How well do first-principles methods describe inverse perovskite K3AuO?

Volume: calculated: SevenNet-0 (machine-learned potential) 30.22 Å³/atom; r²SCAN+rVV10 27.75 Å³/atom; GGA-PBEsol 28.2 Å³/atom; r²SCAN 28.59 Å³/atom; GGA-PBE 30.06 Å³/atom; PET-MAD-S 1.6 (machine-learned potential) 28.47 Å³/atom; LDA 25.97 Å³/atom; PBE+D3(BJ) 28.34 Å³/atom; BLYP+D3(BJ) 26.86 Å³/atom; rev-vdW-DF2 28.53 Å³/atom; PW91 29.73 Å³/atom; LAK 28.87 Å³/atom; PBEsol+D3 27.08 Å³/atom; MACE-MPA-0 (machine-learned potential) 29.27 Å³/atom | expt.: 28.78 Å³/atom (diffraction)
Lattice constant a: calculated: GGA-PBEsol 5.205 Å; r²SCAN 5.229 Å | expt.: 5.24 Å (X-ray diffraction)